We ran r2SCAN+rVV10 on the (10-14) surface of Bi5Ga3Cl12 [R-3c] (ending in Cl over Ga, Cl, Cl, BiCl, Cl, Cl and Bi) and found that its E − E_VBM of occupied surface states is 0.11 eV and its tensile surface stress τ averaged over in-plane directions is 0.1 N/m. When antisite Tb on the Ag sublattice in TbErAg2Se4 [Cmm2] is calculated with HSE06 (remark: further charges may be stable; 4f levels left out), the (+2/+1) charge transition level above the VBM is 1.50 eV and the (+2/+1) charge transition level below the CBM is 0.32 eV. We ran r2SCAN on the (211) surface of NiHg4 [Im-3m] (ending in NiHg2 over 2 Hg) and found that its vacuum work function is 4.3 eV. When orthorhombic BiSbSe3 [Pnma] is calculated with r2SCAN+rVV10 with HSE06 band edges, the p-type doping limit above the VBM is 0.20 eV and the n-type doping limit below the CBM is 0.09 eV. We ran r2SCAN+rVV10 with HSE06 band edges on I replacing Te in Al2Te5 [C2/m] (Wyckoff position 4i (0.41, 0, 0.12), at the chemical potential limit that most favours the defect) (remark: further charges may be stable) and found that its formation energy with the Fermi level at midgap is 0.98 eV. When a (010)-oriented surface of LuNiSn4 [Cmmm] (half a plane of Sn termination above Ni) is calculated with r2SCAN, the vacuum work function is 4.6 eV. We ran r2SCAN with HSE06 band edges on F replacing S in Cu2MgSiSe3S [Cm] (under the most favorable growth conditions for the defect) and found that its E_f(q = +1, E_F = E_VBM) is 1.11 eV and its E_f(q = -1, E_F = E_VBM) is 3.72 eV. When a random solid solution of Zr0.975Si0.025O2 [P21/c] is calculated with r2SCAN, the volume per atom is 12 Å^3/atom. When a Hf-site vacancy in Hf3ZrO8 [P1] (Wyck. 1a, frac. coords. 0 0.5 0.44) is calculated with r2SCAN with HSE06 band edges, the (+1/0) charge transition level above the VBM is 1.29 eV, the donor ionization energy (+1/0) is 4.49 eV, the acceptor ionization energy (0/-1) is 1.36 eV, the (0/-1) charge transition level below the CBM is 4.42 eV, the (-1/-2) charge transition level above the VBM is 1.66 eV and the (-1/-2) charge transition level below the CBM is 4.12 eV. We ran r2SCAN on a (10-11)-oriented surface of Ba6PdAg [P-31c] (Ba termination above Ba and Ba) and found that its vacuum work function is 2.3 eV. We ran r2SCAN on the (101) surface of Ti3Cu4 [I4/mmm] (ending in Ti over Cu and Ti) and found that its vacuum work function is 3.6 eV. When a (11-1)-oriented surface of K2(H6TeO6)(SeO4) (potassium selenate tellurate) [C2/c] (KO (out of KO2) termination above O (out of OSe), Se (out of OSe), O, H, O (out of KO2) and 2 H) is calculated with r2SCAN, the E_surf is 0.3 J/m². When a random solid solution of Ba4Nb1.5Ta0.5O9 [P63/m] is calculated with HSE06, the calculated E_g^SOC is 5.22 eV and the calculated band-gap bowing is 0.22 eV. When a neutral Ge vacancy in Ca3GeO [Pnma] (Ge-rich) is calculated with r2SCAN, the formation energy of the unrelaxed defect is 4.25 eV. When a (001)-oriented surface of Ho2Al [Pnma] (Ho termination above Al) is calculated with r2SCAN, the vacuum work function is 3.4 eV. We ran r2SCAN with HSE06 band edges on C replacing As in SrCuAs [P63/mmc] (under the most favorable growth conditions for the defect) (remark: further charges may be stable) and found that its formation energy with the Fermi level at midgap is 2.42 eV. When In2GaF5 [I4mm] is calculated with r2SCAN+rVV10, the work function difference ΔΦ between the two faces of the monolayer is 2.60 eV, the geometric thickness of one layer (without vdW radii) is 3.81 Å, the strain ε of the layer when freed from the bulk is -4.7 %, the centre-to-centre layer separation in the crystal is 4.42 Å and the nearest atom-pair distance across the interlayer gap is 3.00 Å. When an O-site vacancy in Ca2PtSnO6 [P21/c] (atomic position 4e: 0.14, 0.2, 0.45) is calculated with r2SCAN with HSE06 band edges, the PL band width W(300 K) for electron capture by the +1 state is 0.50 eV. We ran r2SCAN with HSE06 band edges on N replacing O in Pb2O3 (lead sesquioxide) [P21/c] (4e (0.06, 0.07, 0.36), μ_i from equilibrium with the host's decomposition phases) (remark: further charges may be stable) and found that its formation energy with the Fermi level at midgap is 4.80 eV. We ran HSE06 on Mg replacing La in Ba2LaTaO6 [C2/m] and found that its (+1/-1) charge transition level above the VBM is 1.01 eV and its (+1/-1) charge transition level below the CBM is 4.08 eV. We ran r2SCAN on the (001) surface of LaNi4Rh [Cmmm] (ending in Ni2Rh over LaNi2) and found that its vacuum work function is 4.7 eV. We ran r2SCAN with HSE06 band edges on a Zn-site vacancy in CdZnGe2P4 [I-4] (remark: further charges may be stable) and found that its (+2/+1) charge transition level above the VBM is 0.27 eV, its (+2/+1) charge transition level below the CBM is 1.58 eV, its (+1/0) charge transition level above the VBM is 0.45 eV, its donor ionization energy (+1/0) is 1.40 eV, its (0/-2) charge transition level above the VBM is 0.49 eV and its (0/-2) charge transition level below the CBM is 1.35 eV. When Ag3PS4 (Pmn21) is measured, the optical gap is 2.43 eV (at room temperature, by diffuse reflectance). When Ag3PS4 (silver thiophosphate) [Pmn21] is calculated with r2SCAN, the calculated band gap is 1.5 eV. We ran r2SCAN on a random alloy of Al0.633Sc0.367N [P63mc] and found that its mixing enthalpy is 121.8 meV atom⁻¹, its regular-solution coefficient of the mixing energy is 1.049 eV per shared site, its ρ_calc is 3.39 g cm⁻³ and its V/V_Vegard − 1 is 1.3 %. We ran HSE06 on a random alloy of C0.969Si0.031 [Fd-3m] and found that its calculated E_g^SOC is 4.84 eV and its calculated band-gap bowing is 11.33 eV. We ran HSE06 on a (100)-oriented surface of AlSiP3 [Pnma] (3 P termination above Al2Si2, from the bulk band edges) and found that its EA is 4.9 eV. We ran r2SCAN with HSE06 band edges on Zr replacing Tm in TmAcWO6 [P312] (remark: further charges may be stable; 4f levels left out) and found that its (+1/0) charge transition level above the VBM is 3.61 eV and its donor ionization energy (+1/0) is 1.07 eV. We ran r2SCAN on a (001)-oriented surface of Ti3Se4 [C2/m] (half a plane of Se termination above half a plane of Ti, half a plane of Se and Ti) and found that its vacuum work function is 4.5 eV. We ran r2SCAN+rVV10 on the (10-11) surface of K3As [P63/mmc] (ending in K over 2 K) and found that its out-of-plane displacement of outer potassium atoms (positive away from the slab centre) is -0.22 Å. When a (10-10)-oriented surface of hexagonal potassium hexafluorosilicate [P63mc] (half a plane of K termination above F, from the bulk band edges) is calculated with HSE06, the VBM depth below vacuum is 8.8 eV. We ran HSE06 on the (10-11) surface of SrRhTeO6 [P312] (ending in 2 O over Rh, from the bulk band edges) and found that its EA is 5.3 eV. We ran r2SCAN on C replacing Si paired with Al replacing Si in beta-silicon nitride (remark: the host may rearrange around Al_Si–C_Si(+1)) and found that its binding energy (energy cost of separating the pair) for (Al_Si–C_Si)^{•} formed from Al_Si^{×} + C_Si^{•} is 0.57 eV.